First-principles data

Formula	Space group	Case	Functional	Calculated band gap [eV]	expt.
BaSrPbF₆	Imm2	-2% uniaxial strain along [100]	HSE06	6.38	-
Li3TaO4	Pmn21	-	DD-r²SCANH	8.73	Li3TaO4 (alloy, Fm-3m): band gap 4.65 eV